tetragonal LiCaVO4 in I-4 was studied in r²SCAN, where its mass per unit volume equals 3.14 g cm⁻³, its energy relative to competing phases equals 41 meV per atom and its atomization energy per atom equals 5.65 eV/atom.
Within r²SCAN, hexagonal Zr5Sb4 in P6_3/mcm is found to have an atomic volume of 22.2 Å^3/atom.
Within the RPA on formation and cohesion (on PBEsol's orbitals), tetragonal KCdAs in P4/nmm (remark: from grey As) is found to have an ACFDT-RPA formation energy of -0.50 eV/atom.
Within r2SCAN+rVV10, orthorhombic Th(PO4)I in Cmcm is found to have an atomic volume of 17.3 Å^3/atom.
Within r²SCAN, hexagonal Au7Cd in P-6m2 is found to have an atomic volume of 17.8 Å^3/atom.
Within GGA-PBE, hexagonal V4FeP3 in P6_322 is found to have a maximum local magnetic moment of 1.39 μB, a magnetic polarization J of 0.00 T, an abs(P(EF)) of 0.0 % and an energy by which FM order is favored over the best competing order of -9 meV per magnetic atom.
KLi4Eu2P4 in Immm was studied in r²SCAN, where its maximum local magnetic moment equals 6.63 μB, its magnetic polarization J equals 0.70 T, its abs(P(EF)) equals 95 % and its energy by which FM order is favored over the best competing order equals 2 meV per magnetic atom.
Zr2CuIn5 in I4/mmm was studied in GGA-PBE, where its E_f equals -0.20 eV/atom.
Within r²SCAN, rhombohedral LaYO3 in R-3 is found to have a mass per unit volume of 5.71 g cm⁻³, an energy relative to competing phases of 58 meV per atom and an atomization energy per atom of 7.03 eV/atom.
hexagonal NdHO in P-62m was studied in r²SCAN (remark: 4f moments left out), where its magnetic moment equals 0.00 μB per atom.
Within GGA-PBE, B2 YIr in Pm-3m is found to have an atomic volume of 20.2 Å^3/atom. In the lab, it shows a volume of 19.65 Å³/atom (diffraction).
cubic Cs2NaTlF6 in Fm-3m was studied in r2SCAN+rVV10, where its mass per unit volume equals 5.70 g cm⁻³ and its atomization energy per atom equals 3.78 eV/atom.
Within r²SCAN, orthorhombic NaAlVO4 in Cmc2_1 is found to have a theoretical band gap of 1.25 eV.
orthorhombic HgIBr in Pnma was studied in rev-vdW-DF2, where its mass per unit volume equals 6.29 g cm⁻³.
Within r²SCAN, tetragonal Sr2MnGe2O6N in P-42_1m is found to have a maximum local magnetic moment of 3.11 μB, a magnetic polarization J of 0.00 T and an energy by which FM order is favored over the best competing order of -9 meV per magnetic atom.
TlCdF3 in R3m was studied in r²SCAN, where its atomic volume equals 17.2 Å^3/atom.
Within r2SCAN+U, rhombohedral FeCrO3 in R3c is found to have a mass per unit volume of 5.22 g cm⁻³. When FeCrO3 (R-3c) is measured, the density is 5 g/cm³.
Within r²SCAN, orthorhombic Cr3BC in Cmcm (spin-restricted) is found to have an atomic volume of 9.1 Å^3/atom.
Within r2SCAN+U, tetragonal spinel Mn2FeO4 is found to have a maximum local magnetic moment of 3.74 μB, a magnetic polarization J of 0.61 T, an abs(P(EF)) of 100 % and an energy by which FM order is favored over the best competing order of -233 meV per magnetic atom. When Mn2FeO4 (spinel) is measured, the saturation moment per atom is 0.221 μB.
tetragonal Co4RhH in I4/m was studied in r²SCAN, where its mass per unit volume equals 9.32 g cm⁻³, its energy relative to competing phases equals 73 meV per atom, its atomization energy per atom equals 4.38 eV/atom and its density of states at the Fermi energy equals 0.78 per eV per atom.
Within r2SCAN+U, triclinic Ba2CoO3 in P-1 is found to have a magnetic moment of 0.00 μB per atom.
Within r²SCAN, hexagonal Cs3Na3Se4Cl2 in P-62m is found to have an atomic volume of 34.4 Å^3/atom.
Within HSE, tetragonal KLaPd2O4 in P4/mmm is found to have a theoretical band gap of 0.90 eV.
Within GGA-PBE, rhombohedral Ba2AsBr in R-3m is found to have a mass per unit volume of 4.52 g cm⁻³, an energy relative to competing phases of -56 meV per atom and an atomization energy per atom of 3.67 eV/atom.
cubic Sc2NiAs in Fm-3m was studied in r²SCAN, where its atomic volume equals 17.0 Å^3/atom.
orthorhombic CrBO3 in Pnma was studied in r2SCAN+U, where its mass per unit volume equals 4.11 g cm⁻³ and its energy relative to competing phases equals 53 meV per atom.
Within r²SCAN, cubic Sr2TaVO6 in Fm-3m is found to have a mass per unit volume of 6.70 g cm⁻³, an energy relative to competing phases of -26 meV per atom, an atomization energy per atom of 6.53 eV/atom and a density of states at the Fermi energy of 0.17 per eV per atom.
L12 Ni3Ge in Pm-3m was studied in r²SCAN, where its mass per unit volume equals 9.37 g cm⁻³, its energy relative to competing phases equals -37 meV per atom, its atomization energy per atom equals 4.70 eV/atom and its density of states at the Fermi energy equals 0.53 per eV per atom.
trigonal NaCd4As3 in P-3m1 was studied in r²SCAN, where its magnetic moment equals 0.00 μB per atom.
Within r²SCAN, cubic NdFe4Sb12 in Im-3 is found to have a shear modulus μ of 60 GPa and a Young's modulus of 143 GPa.
Within the Bethe-Salpeter equation (on r2SCAN's bands), monoclinic Cs2NaAcI6 in P2_1/c (gap: HSE06) is found to have an Eb^BSE (lowest singlet exciton) of 1.263 eV, a splitting between the lowest singlet and the first non-dark singlet of 87 meV and an exciton singlet–triplet splitting of 177.0 meV.
Within r2SCAN+U, Cs2MgMnF6 in P4/mmm is found to have a mass per unit volume of 4.93 g cm⁻³ and an energy relative to competing phases of 25 meV per atom.